Calculated properties

* orthorhombic H1 Na1 O1 in Pbcm, pH: 7: a Pourbaix diagram (r²SCAN+rVV10, with tabulated energies of ions and oxides) driving force to decompose in water at pH 7 and 1.23 V 0.39 eV per atom, share of its atoms other than O and H that dissolve or leave as gas at pH 7 and 1.23 V 100 %, volume of the solids with oxygen that it turns into at pH 7 and 1.23 V, over its own 0.0
* trigonal F6 Mn1 Na1 V1 in P-31c: DFT-PBE magnetic moment 0.33 μB/atom
* tetragonal Eu1 H8 Tc1 in I4mm: DFT (r2SCAN) density 4.83 g/cm³, energy above competing phases 54 meV/atom, cohesive energy 2.93 eV/atom, states at Fermi level 0.23 per eV per atom
* tetragonal As2 Co2 Cs1 in I4/mmm: DFT (r2SCAN) magnetic moment 0.00 μB/atom
* monoclinic Cl6 Li3 Mn1 in C2/m: r²SCAN+U calculated least direct gap 0.61 eV
* tetragonal As3 Be4 Rb1 in P4/mmm: DFT (r2SCAN) magnetic moment 0.00 μB/atom
* orthorhombic Br4 Cl3 K3 Ni2 in Immm: r²SCAN linear response, mean field mean-field Néel temperature by linear response 582 K
* LiMn2Cl6 in C2/c: r²SCAN+U magnetic moment 1.00 μB/atom
* rhombohedral FeF$_3$: G₀W₀@HSE06 least direct gap within one spin by G0W0 from HSE06 7.99 eV, splitting of the conduction edge between the spins by G0W0 from HSE06 0.00 eV, band gap by G0W0 from HSE06 7.98 eV, splitting of the valence edge between the spins by G0W0 from HSE06 0.00 eV
* trigonal Ac1 F4 Na1 in P3: DFT (r2SCAN) magnetic moment 0.00 μB/atom
* monoclinic Cu1 Fe1 Na2 O4 in P2$_1$/m: r²SCAN+U largest atomic moment 4.00 μB, magnetisation 0.00 T, lead of parallel spins over the best other order -5 meV per magnetic atom
* rhombohedral perovskite LaAlO$_3$: HSE06, of the electrons alone, at long wavelengths refractive index 2.041, birefringence 0.014 [lab value: refractive index = 2 (single crystal, at 611 nm)]
* monoclinic La1 Se2 in P2$_1$/c: a Pourbaix diagram (r²SCAN+rVV10, with tabulated energies of ions and oxides) largest share of its atoms other than O and H that dissolve or leave as gas at pH 7 from −0.7 to 0.7 V 100 %, volume of the solids with oxygen that it turns into where it is least stable at pH 7 from −0.7 to 0.7 V, over its own 0.0, largest driving force to decompose in water at pH 7 from −0.7 to 0.7 V 1.13 eV per atom
* triclinic B1 C1 Mn2 O6 in P-1: DFT (r2SCAN) calculated least direct gap 0.60 eV
* hexagonal Au2 Ge2 La1 Y1 in P-6m2: DFT (r2SCAN) formation energy -0.94 eV/atom
* rhombohedral Ba3 Mo1 O6 in R-3: hybrid DFT (HSE06) calculated least direct gap 3.79 eV
* orthorhombic Ba1 F4 Mn1 in Cmc2$_1$: DFT-PBE calculated least direct gap 2.71 eV
* Na5Cu2Cl8 in Immm: r²SCAN+rVV10 largest atomic moment 0.50 μB, magnetisation 0.04 T, lead of parallel spins over the best other order 2 meV per magnetic atom
* monoclinic Ba3 H4 O9 Sn2 in C2/m: r²SCAN+rVV10 bulk modulus 105 GPa
* tetragonal La1 O4 Ti1 Tl1 in P4/nmm: hybrid DFT (HSE06) volume 15.6 Å³/atom
* monoclinic Mn1 O4 W1 in P2/c: hybrid DFT (HSE06) calculated band gap 3.53 eV
* Cd3In2S6 in P3m1: hybrid DFT (HSE06) calculated band gap 1.49 eV
* hexagonal Ba1 Cr1 Se3 in P6$_3$/mmc: DFT-PBE density 5.62 g/cm³, energy above competing phases 53 meV/atom, cohesive energy 3.84 eV/atom, states at Fermi level 1.27 per eV per atom
* MnGeO3 in Pnma: r²SCAN+U largest atomic moment 4.20 μB, magnetisation 0.00 T, lead of parallel spins over the best other order -17 meV per magnetic atom [lab value: MnGeO3 (orthopyroxene (enstatite type), Pbca): ordered moment = 4.27 μB (for Mn, 4.2 K, first Mn sublattice, neutron diffraction)]